Computed values

* Pd2Fe2RbAs2 (C2/m): r2SCAN meta-GGA largest atomic moment 3.08 μB, magnetisation 0.00 T, size of the spin polarisation at Fermi level 0.0 %, lead of parallel spins over the best other order -9 meV per magnetic atom
* V5K3O10 (P1): GGA-PBE largest atomic moment 1.04 μB, magnetisation 0.10 T, size of the spin polarisation at Fermi level 100 %
* CrVAs2 (P4/mmm): r2SCAN meta-GGA largest atomic moment 3.13 μB, magnetisation 0.85 T, size of the spin polarisation at Fermi level 72 %, lead of parallel spins over the best other order 81 meV per magnetic atom
* BeCoB (Cmcm): r2SCAN meta-GGA (remark: the magnetic order is undecided) largest atomic moment 0.66 μB, magnetisation 0.00 T, size of the spin polarisation at Fermi level 0.0 %, lead of parallel spins over the best other order -1 meV per magnetic atom
* CuIrEu (Imma): GGA-PBE largest atomic moment 6.67 μB, magnetisation 1.44 T, size of the spin polarisation at Fermi level 39 %, lead of parallel spins over the best other order 22 meV per magnetic atom
* Mg2MnCo3 (P63/mmc): GGA-PBE largest atomic moment 2.53 μB, magnetisation 0.00 T, size of the spin polarisation at Fermi level 0.0 %, lead of parallel spins over the best other order -10 meV per magnetic atom
* Th3Ce2Ba2O11 (R-3m): r2SCAN+U (remark: the magnetic order is undecided) largest atomic moment 0.91 μB, magnetisation 0.08 T, lead of parallel spins over the best other order 0.0 meV per magnetic atom
* CoCs3Br5 (I4/mcm): r2SCAN+rVV10 (remark: the magnetic order is undecided) largest atomic moment 2.49 μB, magnetisation 0.10 T, lead of parallel spins over the best other order 0.0 meV per magnetic atom
* tetragonal copper manganese arsenide: r2SCAN+rVV10 largest atomic moment 3.91 μB, magnetisation 0.00 T, size of the spin polarisation at Fermi level 0.0 %, lead of parallel spins over the best other order -160.5 meV per magnetic atom [expt.: MnCuAs (tetragonal Cu2Sb type, P4/nmm): ordered moment 3.6 μB (film, for Mn, 300 K, neutron diffraction)]
* Ba2CuIrO6 (I4/m): r2SCAN meta-GGA largest atomic moment 1.09 μB, magnetisation 0.00 T, lead of parallel spins over the best other order -17 meV per magnetic atom
* AlPtTi6N2 (Fm-3m): r2SCAN meta-GGA largest atomic moment 0.16 μB, magnetisation 0.13 T, size of the spin polarisation at Fermi level 48 %, lead of parallel spins over the best other order 0.1 meV per magnetic atom
* Mn2PrNaO6 (Imm2): r2SCAN meta-GGA (remark: 4f moments left out) largest atomic moment 2.38 μB, magnetisation 0.00 T, lead of parallel spins over the best other order -61 meV per magnetic atom
* OsGdC2 (Amm2): r2SCAN+rVV10 (remark: the magnetic order is undecided) largest atomic moment 6.96 μB, magnetisation 0.00 T, size of the spin polarisation at Fermi level 0.0 %, lead of parallel spins over the best other order -3 meV per magnetic atom
* AlFeIr2 (Fm-3m): r2SCAN meta-GGA largest atomic moment 3.42 μB, magnetisation 0.98 T, size of the spin polarisation at Fermi level 72 %, lead of parallel spins over the best other order 30 meV per magnetic atom
* FeCs3Cl4F2 (P4/mmm): r2SCAN+U+rVV10 largest atomic moment 4.04 μB, magnetisation 0.00 T, lead of parallel spins over the best other order -101.1 meV per magnetic atom
* Na5FeO3 (Cmc21): r2SCAN meta-GGA largest atomic moment 2.50 μB, magnetisation 0.00 T, lead of parallel spins over the best other order -6 meV per magnetic atom
* Fe2BaCl8 (I-4): r2SCAN+rVV10 largest atomic moment 3.80 μB, magnetisation 0.00 T, lead of parallel spins over the best other order -4 meV per magnetic atom
* MoPO4 (Amm2): GGA-PBE largest atomic moment 1.00 μB, magnetisation 0.00 T, lead of parallel spins over the best other order -237 meV per magnetic atom
* Ru3LuGe2 (P6/mmm): r2SCAN meta-GGA largest atomic moment 0.38 μB, magnetisation 0.12 T, size of the spin polarisation at Fermi level 26 %, lead of parallel spins over the best other order 4 meV per magnetic atom
* FeNa2TeO6 (C2): r2SCAN+U (remark: the magnetic order is undecided) largest atomic moment 3.45 μB, magnetisation 0.38 T, lead of parallel spins over the best other order 0.0 meV per magnetic atom
* La2Ni7 (P63/mmc): r2SCAN meta-GGA (remark: the magnetic order is undecided) largest atomic moment 0.47 μB, magnetisation 0.12 T, size of the spin polarisation at Fermi level 39 %, lead of parallel spins over the best other order 0.0 meV per magnetic atom [expt.: ordered moment 0.12 μB (hexagonal Ce2Ni7 type, single crystal, for Ni, magnetization), saturation moment per atom 0.06778 μB (polycrystal, in a saturating field, 5 K, magnetisation to 9 T)]
* VMg4O5 (Immm): r2SCAN meta-GGA largest atomic moment 2.12 μB, magnetisation 0.00 T, lead of parallel spins over the best other order -228 meV per magnetic atom
* CrCoRbF6 (F-43m): r2SCAN meta-GGA largest atomic moment 2.62 μB, magnetisation 0.56 T, lead of parallel spins over the best other order 15 meV per magnetic atom
* MnK2S2 (P4_2/mcm): r2SCAN meta-GGA largest atomic moment 4.06 μB, magnetisation 0.00 T, lead of parallel spins over the best other order -186 meV per magnetic atom [expt.: MnK2S2 (orthorhombic MnK2S2 type, Ibam): ordered moment 2.279 μB (single crystal, for Mn, 4 K, single-crystal neutron diffraction)]
* layered perovskite potassium tetrafluoromanganate(II): r2SCAN meta-GGA largest atomic moment 4.18 μB, magnetisation 0.00 T, lead of parallel spins over the best other order -39 meV per magnetic atom [expt.: ordered moment 4.54 μB (K2NiF4 type, single crystal, for Mn, 4.2 K, neutron scattering)]
* Cr3FeS6 (R3): HSE06 hybrid DFT largest atomic moment 3.69 μB, magnetisation 0.25 T, lead of parallel spins over the best other order -84 meV per magnetic atom
* PtNi3Rb3O8 (C2/m): r2SCAN+U (remark: the magnetic order is undecided) largest atomic moment 1.19 μB, magnetisation 0.17 T, size of the spin polarisation at Fermi level 100 %, lead of parallel spins over the best other order 1 meV per magnetic atom
* NiKH3 (Pm-3m): r2SCAN+rVV10 largest atomic moment 1.10 μB, magnetisation 0.00 T, lead of parallel spins over the best other order -218 meV per magnetic atom
* CoMoCl5 (Cmme): r2SCAN+U+rVV10 largest atomic moment 2.58 μB, magnetisation 0.00 T, lead of parallel spins over the best other order -97 meV per magnetic atom
* CaMn2O4 (Ama2): r2SCAN+rVV10 largest atomic moment 3.19 μB, magnetisation 0.00 T, lead of parallel spins over the best other order -42 meV per magnetic atom [expt.: CaMn2O4 (orthorhombic, Pbcm): ordered moment 3.6 μB (for Mn, 4.2 K)]
* HgCuCs2O3 (Imma): r2SCAN meta-GGA largest atomic moment 0.06 μB, magnetisation 0.01 T, size of the spin polarisation at Fermi level 3 %
* Li5Fe3O8 (F222): r2SCAN+U largest atomic moment 3.91 μB, magnetisation 0.00 T, lead of parallel spins over the best other order -55 meV per magnetic atom